* Mo1 Rh3 Zn2 [P4/mmm]: PET-OMat-S (machine-learned potential) elastic stiffness coefficient c44 122.8 GPa, Hill-averaged Poisson ratio 0.307, longitudinal wave velocity of the polycrystalline aggregate 5.421 km s⁻¹, isotropic aggregate V_S 2.862 km s⁻¹, Debye temperature from elastic constants 394.1 K
* Ca2 Cu2 In1 [Immm]: r2SCAN+SOC density of states within about 0.2 eV of the Fermi energy 0.394 states/eV per atom
* ordered Hg0.75Zn0.25Te [Amm2], under 4 GPa pressure: LDA (remark: without LO-TO splitting) top zone-centre optical mode 196 1/cm
* Ni3Sn [I4/mmm]: PET-MAD-S 1.6 (machine-learned potential) atomic volume 13 Å³/atom; vs measured: Ni3Sn (Fm-3m): volume 13.37 Å³/atom (diffraction)